8H-ZnS, zinc-site rhenium (Re_Zn) (site 2 of 4), 1 in 24 by hybrid DFT (HSE06) (remark: doubtful) => calculated widest gap near the Fermi level 1.143 eV; vs lab value: undoped ZnS (8H, P63mc): band gap 3.83 eV
ilmenite TiNiO3 (R-3, no. 148), nickel-site molybdenum (Mo_Ni), 1 in 8 by DFT-PBEsol (remark: not the ground state; doubtful: the moment doesn't fit the electron count, so bands are partly filled on this k-mesh) => calculated widest gap near the Fermi level 0.524 eV, calculated gap between filled and empty levels 0.000 eV
ZnCdGeO4 (Cm, no. 8), neutral germanium-site vacancy (V_Ge) (6-fold site), 28-atom cell by DFT (r2SCAN) => calculated widest gap near the Fermi level 0.728 eV, calculated gap between filled and empty levels 0.102 eV
Zn2Mo3O8 (P63mc), Pb substituting for Mo, 1 in 6 by HSEsol+SOC (remark: doubtful: this method may have relaxed the cell to another structure than the given one) => calculated widest gap near the Fermi level 0.637 eV, calculated gap between filled and empty levels 0.637 eV; vs lab value: undoped Zn2Mo3O8 (polar hexagonal A2Mo3O8 (kamiokite type), P63mc): band gap 1.75 eV (single crystal, optical transmittance)
α-PbO2-type SnO2 (Pbcn), W substituting for Sn, 1 in 8 by HISS (remark: doubtful: the cell may not be fully relaxed) => calculated widest gap near the Fermi level 2.990 eV, calculated gap between filled and empty levels 1.723 eV; vs lab value: SnO2 (Pbcn): band gap 3.74 eV (film, optical transmission)
monoclinic Cu2SiS3 by TPSSh => calculated widest gap near the Fermi level 2.183 eV, calculated gap between filled and empty levels 2.183 eV; vs lab value: band gap 2.56 eV (powder)
Mg8PSe7 (Cm, no. 8), far pair by PBEsol+SOC => calculated widest gap near the Fermi level 1.740 eV, calculated gap between filled and empty levels 0.240 eV
Cr5CsSe8 (C2/m, no. 12), neutral chromium-site vacancy (V_Cr) (site 3 of 3), 28-atom cell by M06-2X (remark: doubtful) => calculated widest gap near the Fermi level 1.944 eV, calculated gap between filled and empty levels 1.944 eV, net spin moment of the cell 24 μB, largest spin moment on one atom 3.352 μB
Sn4Sc4Mg4PN11 (P1, no. 1), close pair by hybrid DFT (HSE06) (remark: doubtful: the cells may differ in a second way, such as a distortion that only some of them made, so their differences needn't come from the stated change) => calculated widest gap near the Fermi level 2.516 eV, calculated gap between filled and empty levels 2.516 eV
BaO (P4_2/mnm, no. 136), barium-site strontium (Sr_Ba), 1 in 16 by DFT-PBEsol => calculated widest gap near the Fermi level 1.577 eV, calculated gap between filled and empty levels 1.577 eV; vs lab value: undoped BaO (phase not stated): band gap 3.98 eV (2 K, direct, at X)
ZnMg2Sb2 (P3m1, no. 156) by hybrid DFT (HSE06) => calculated widest gap near the Fermi level 0.206 eV, calculated gap between filled and empty levels 0.206 eV
BiYO2I2 (P4mm, no. 99), neutral bismuth self-interstitial (Bi_i), 24-atom cell by optB86b-vdW => calculated widest gap near the Fermi level 0.701 eV, calculated gap between filled and empty levels 0.000 eV
Ca2Bi2O7 (Imma) by HISS => calculated widest gap near the Fermi level 2.518 eV, calculated gap between filled and empty levels 2.518 eV
Ga2In5P2As5 (Cm, no. 8) by revPBE0 => calculated widest gap near the Fermi level 1.067 eV, calculated gap between filled and empty levels 1.067 eV
AlAgSe2 (P4_2/m, no. 84) by DD-r2SCANH => calculated widest gap near the Fermi level 4.189 eV, calculated gap between filled and empty levels 4.189 eV; vs lab value: AlAgSe2 (chalcopyrite, I-42d): band gap 2.55 eV
In2CuLiS4 (I-4, no. 82) by r2SCAN+rVV10 => calculated widest gap near the Fermi level 1.157 eV, calculated gap between filled and empty levels 1.157 eV